formula	symmetry	system	method	remark	result	measured
Sc4InN5	I4/mmm	(110) surface, 6.8 Å film	PBEsol	-	ionization potential (IP) 3.86 eV	-
ordered Ga$_{0.25}$Al$_{0.75}$N	#156	neutral antisite gallium on the aluminum sublattice (site 1 of 3), +3% biaxial (0001) strain, 32-atom supercell, elemental reference states	PBEsol	-	E$_{form}$ 1.74 eV	-
In2NP	-	(100) film, about 8 Å thick (on the ordered crystal's own axes), with As for the outermost P	PBEsol	-	⟨d$_{NN}$⟩ 2.220 angstrom; thickness t measured between outermost atomic centres 6.987 angstrom; distance from a substituent to the closest unsubstituted atom of the slab 2.600 angstrom	-
NaCl-type lanthanum monoselenide	-	(110) face, 8.5 Å thin film	LDA	-	near-Fermi-level density of states (DOS, window half-width ≈ 0.2 eV) 0.637 states/eV per atom	-
Cl1 F3 Rb4	#221	-	PBEsol	-	bulk elastic modulus 23 GPa	-
Al2 N3 Y1	#36	(110) face, 15.0 Å thin film	LDA	-	ionization potential (IP) 4.05 eV	-
α-tin(II) oxide	#129	sheet, 1 ML	PBE+D3(BJ)	-	ionization potential (IP) 5.41 eV	SnO (P4/nmm): ionisation energy 4.65 eV (film, p-type, measured in air, photoelectron spectroscopy in air)
body-centered cubic elemental potassium	-	(111) face, 12.1 Å thin film	PBEsol	-	work function φ 2.25 eV	K (Im-3m): work function 2.2 eV (approximate value, photoelectric)
rutile-type molybdenum(IV) oxide	-	(001) face, 5.4 Å thin film	rVV10	-	near-Fermi-level density of states (DOS, window half-width ≈ 0.2 eV) 0.292 states/eV per atom	-
wurtzite mercury(II) selenide	#186	(11-20) face, 10.9 Å thin film	r2SCAN	doubtful: it includes the strain energy of another functional's geometry	γ$_{surf}$ 0.15 J m-2	-
MgCu2-type CaAl$_{2}$	-	zirconium at the calcium position, 12.5% Zr doping	PBEsol	-	near-Fermi-level density of states (DOS, window half-width ≈ 0.4 eV) 0.457 states/eV per atom	-
cubic strontium titanium trioxide	#221	neutral antisite strontium on the titanium sublattice, 35-atom host supercell, chemical potentials taken from the elemental phases	PET-OMat-S (machine-learned potential)	-	E$_{form}$ 8.69 eV	-
La1 Mn2 Si2	#139	(101) face, 3.8 Å thin film	SevenNet-0 (machine-learned potential)	-	γ$_{surf}$ 1.51 J m-2	-
CsCl-type HfCo	-	(110) face, 8.8 Å thin film	PBEsol	not the ground state	⟨d$_{NN}$⟩ 2.577 angstrom; separation of the film's two opposite outermost atomic planes 6.657 angstrom; smallest interatomic separation 2.500 angstrom	-
SnSi2O6	C2	neutral O vacancy (site 2 of 3), 36-atom cell	PBEsol	-	calculated widest gap in the density of states around E$_{F}$ 2.861 eV; calculated HOMO-LUMO energy gap ΔE$_{HL}$ 2.861 eV	-
α-cristobalite-like carbon dioxide	#92	(100) face, 4.0 Å thin film	r2SCAN	-	γ$_{surf}$ -0.78 J m-2	-
rock-salt LaTe	Fm-3m	(110) surface, 13.6 Å film	LDA	doubtful	near-Fermi-level density of states (DOS, window half-width ≈ 0.2 eV) 0.611 states/eV per atom	-
boron nitride (BN)	-	(110) film, approx. thickness 9 Å, Al instead of the outermost B	MS2	-	calculated minimum direct band gap 0.428 eV	-
Ga3 Pd7	#12	(010) face, 4.1 Å thin film	vdW-DF	-	work function φ 4.65 eV	-
ordered SnSi$_{1.5}$Ge$_{0.5}$C$_{2}$	#156	neutral missing silicon atom (next to 4 C), 40-atom host supercell, chemical potentials taken from the elemental phases	r2SCAN	-	E$_{form}$ 4.42 eV	-
zinc-blende gallium(III) antimonide	-	-	PET-MAD-S 1.6+D3(BJ) (machine-learned potential)	-	E$_{form}$ -0.21 eV/atom	formation enthalpy -41.9 kJ/mol
ordered ZrSTe$_{0.5}$Se$_{0.5}$	-	sheet	revPBE	-	ionization potential (IP) 5.19 eV	-
Ni1 Ru3 Si8	#221	-	r2SCAN	-	near-Fermi-level density of states (DOS, window half-width ≈ 0.4 eV) 0.413 states/eV per atom	-
aluminum orthotantalate (AlTaO$_{4}$)	#12	(001) face, 18.6 Å thin film	r2SCAN	-	ionization potential (IP) 7.17 eV	-